Within GW (G0W0 from PBE), CdZnGe2O6 (R3, No. 146) (on the lattice of CdZnSn2O6) is found to have a calculated energy gap of 2.0 eV.

Within MACE-MPA-0 (machine-learned potential), ZnBi2SnO6 (R3, No. 146) is found to have a bulk modulus of 80 GPa.

Within SevenNet-0 (machine-learned potential), rock-salt SnS (Fm-3m) is found to have a Hill shear modulus of 18.54 GPa, a Young's modulus (Voigt–Reuss–Hill average) of 49.78 GPa, an elastic stiffness coefficient c11 of 111.1 GPa, an elastic stiffness coefficient c12 of 23.43 GPa, an elastic stiffness coefficient c44 of 9.50 GPa and a polycrystalline Poisson's ratio ν (Hill average) of 0.343. In experiments on SnS (Pnma), the shear modulus is 23.11 GPa (polycrystal, 97% dense, ultrasonic speeds), the Young's modulus is 39.6 GPa (ultrasonic pulse echo) and the Poisson's ratio is 0.251 (polycrystal, 97% dense, ultrasonic longitudinal and transverse speeds).

TaNbAl6 (C2) was studied in r2SCAN+rVV10, where its calculated energy gap equals 0.0 eV.

Within optB88-vdW, L12 TaCo3 (Pm-3m, No. 221) is found to have a near-Fermi-level density of states (DOS, window half-width ≈ 0.2 eV) of 1.021 states/eV per atom and an average vF of 2.519 10⁵ m/s.

Within PET-OMAD-S (machine-learned potential), Sn5Si3 (P-43m, No. 215) is found to have a Hill shear modulus of 23.90 GPa, a Young's modulus (Voigt–Reuss–Hill average) of 62.06 GPa, an elastic stiffness coefficient c11 of 73.16 GPa, an elastic stiffness coefficient c12 of 40.43 GPa, an elastic stiffness coefficient c44 of 30.80 GPa and a polycrystalline Poisson's ratio ν (Hill average) of 0.298.

LaGaAlSb3 (P3m1, No. 156) was studied in PET-MAD-S 1.6 (machine-learned potential), where its volume per atom equals 35 Å³ per atom.

Within DFT-PBEsol, SnSiGe2 (R3m) (-0.5% biaxial strain in the (10-10) plane) is found to have a c lattice constant of 40.30 Å, a crystallographic density Dx of 4.929 g/cm³, an average nearest-neighbor distance ⟨dNN⟩ of 2.469 Å, a shortest center-to-vertex distance in the Ge coordination polyhedron of 2.381 Å, a d_max from Ge to its first coordination shell of 2.638 Å and an out-of-plane strain ε⊥ for the (10-10) orientation of 0.314 %.